GGA-PBEsol gives HfO2 (hafnia) [P42/nmc, no. 137] (+3% (110) biaxial strain) an atomic volume of 11.4 A^3/atom. When unstrained HfO2 (P21/c) is measured, the volume is 11.53 Å³/atom (diffraction).

PBEsol+D3 gives trigonal selenium (-0.8% (11-20) biaxial strain) (remark: doubtful: it relaxed to a cell whose proportions differ from the given one's by over 8%) a calculated E_g^dir of 0.311 eV. Experimentally, unstrained Se (P3221) has a smallest direct gap of 1.95 eV (at an unstated temperature).

HSE gives CsGeFBr2 [P21/m, no. 11] (remark: doubtful: two programs disagree under PBEsol) a highest Γ-point phonon frequency of the simulation cell of 527.0 cm^-1.

GGA-PBEsol predicts that Cs2HgGeCl6 [Fm-3m, no. 225] has a bulk modulus K of 33 GPa.

GGA-PBEsol predicts that YScAu [I4mm, no. 107] has a C13 of 54.58 GPa, a C33 of 75.96 GPa, a C44 of 33.97 GPa, a directionally averaged bare plasma frequency of 3.127 eV, a Drude plasma frequency for light polarized in the basal plane of 3.262 eV and an unscreened plasma frequency along c of 2.839 eV.

r2SCANh gives Na2CdCl4 [Cmmm, no. 65] a calculated E_g^dir of 5.379 eV.

GGA-PBEsol gives PbO [I4/m] an atomic volume of 22.6 A^3/atom. When PbO (P4/nmm) is measured, the volume is 19.64 Å³/atom (diffraction).

GGA-PBEsol gives Pb3S2Se [Immm, no. 71] (remark: without LO-TO splitting) a highest Γ-point phonon frequency of 203 cm^-1.

HSE predicts that ZrO2 [C2/m] (remark: doubtful: it includes the strain energy of another functional's geometry) has a ΔE_f of -3.54 eV per atom. Experimentally, ZrO2 (baddeleyite, P21/c) has a formation enthalpy of -258.2 kcal/mol, or -3.732 eV/atom.

GGA-PBEsol gives Hg2SnSiP4 [I-4, no. 82] a C13 of 60.10 GPa, a C33 of 101.8 GPa, a C44 of 47.82 GPa, a Poisson's ratio (Hill) of 0.294, a longitudinal acoustic velocity (polycrystalline average) of 4.470 km s⁻¹ and a transverse acoustic velocity v_T in polycrystalline form of 2.414 km s⁻¹.

GGA-PBEsol predicts that Ta2Rh [I4/mcm, no. 140] (constrained to the Ta2Co lattice) has a room-temperature resistivity of 35.7 μΩ·cm.

r²SCAN predicts that AlBN2 [P3m1] (at 6 GPa) has an atomic volume of 8.0 A^3/atom.

DFT-LDA gives LuCuO2 [P63/mmc, no. 194] (constrained to the YCuO2 lattice) a calculated energy gap of 2.47 eV.

GGA-PBEsol predicts that GaGeAs [R-3m, no. 166] has a minimum optical phonon frequency ω_min at the Γ point (imaginary modes negative) of 45.83 cm^-1.

GGA-PBEsol gives Sc5InGaN7 [R3m] (remark: doubtful) a lattice thermal conductivity κ_L along c at room temperature of 5.799 W/(m·K).

GGA-PBEsol gives Y4HfZr3Sb4 [C2/m] an atomic volume of 24.3 A^3/atom.